Task: estimate the r²SCAN result for BaSrNi2Si2 (P4mm).
Answer: formation energy -0.5 eV per atom

Task: estimate the r²SCAN result for tetragonal TiRh2Li intermetallic (P4/mmm).
Answer: resistivity from phonons at 300 K (in the basal plane) 6.508 μΩ cm, resistivity from phonons at 300 K (along c) 6.102 μΩ cm, electron-phonon coupling constant λ 0.182 and electrons' mean free path at 300 K 18.09 nm

Task: estimate the rev-vdW-DF2 result for monoclinic Ba2MgIn3 intermetallic (Cm) (at p = 0.5 GPa).
Answer: density of states within about 0.2 eV of the Fermi level 0.526 states/eV per atom

Task: estimate the r²SCAN result for cubic MgZrIrAl intermetallic (F-43m).
Answer: density 8.403 g/cm³, mean distance to the nearest neighbour 2.780 Å, lattice constant a 6.420 Å and mean distance from the Al site to its 8 nearest neighbours 2.780 Å

Task: estimate the PET-OMat-S (machine-learned potential) result for triclinic AgBi3S6 (silver bismuth sulfide) (P-1) ([010] axis strained by +1.6%, remaining dimensions unchanged).
Answer: energy relative to the unstrained cell 1.927 meV/atom and uniaxial stress, positive in tension 1.510 GPa

Task: estimate the MGGAC result for monoclinic Hf3Se4Te2 (C2/m) (-1.5% biaxial strain parallel to (100)).
Answer: calculated smallest direct gap 0.584 eV

Task: estimate the SevenNet-l3i5+D3(BJ) (machine-learned potential) result for monoclinic KRbSrZn2Se4 (Cm).
Answer: bulk modulus 25 GPa

Task: estimate the HISS result for orthorhombic ordered Ba0.5Sr0.5PbO3 (Imm2).
Answer: calculated smallest direct gap 1.230 eV

Task: estimate the r2SCAN+D3(BJ) result for rhombohedral WS2 (-0.5% strain applied along the [11-20] axis).
Answer: volume 18 Å³ per atom
Experiment gives unstrained WS2 (R3m) a volume of 17.74 Å³/atom (diffraction).

Q: What does MACE-MPA-0 (machine-learned potential) give for cubic Cu3N (copper nitride) (Pm-3m) (+1.5% strain applied along the [111] axis)?
A: The volume is 14 Å³ per atom.
When unstrained Cu3N (Pm-3m) is measured, the volume is 13.87 Å³/atom (diffraction).

Task: estimate the r²SCAN result for monoclinic AgAuSnO2 (silver gold tin oxide) (C2/c).
Answer: electron effective mass 0.45 electron masses

Q: What does GGA-PBEsol give for AlIn2N3 (Imm2)?
A: The shear modulus (Hill average) is 70.35 GPa, the Young's modulus (Hill average) is 183.3 GPa, the Poisson's ratio (Hill average) is 0.303, the Vickers hardness (empirical estimate) is 10.62 GPa and the longitudinal speed of sound in a polycrystal is 6.399 km/s.

Task: estimate the rSCAN result for trigonal Mg2ZrN2 (magnesium zirconium nitride) (P-3m1) (-2% strain applied along the [0001] axis).
Answer: calculated band gap 0.0 eV

Q: What does MS0 give for tetragonal AgZnPO4 (I-4) (+0.8% biaxial strain parallel to (001))?
A: The volume is 14 Å³ per atom.
Experimentally, unstrained AgZnPO4 (P21/c) has a volume of 14.08 Å³/atom (296 K, diffraction).

Task: estimate the r2SCAN+rVV10 result for monoclinic Na4GaI2Cl3 (Cm).
Answer: volume 27 Å³ per atom

Task: estimate the SevenNet-0 (machine-learned potential) result for tetragonal CsNaCdS2 (cesium sodium cadmium sulfide) (I-4m2).
Answer: shear modulus (Hill average) 9.22 GPa, Young's modulus (Hill average) 24.12 GPa, elastic constant C11 46.69 GPa, elastic constant C12 13.62 GPa, elastic constant C13 10.99 GPa and elastic constant C33 29.30 GPa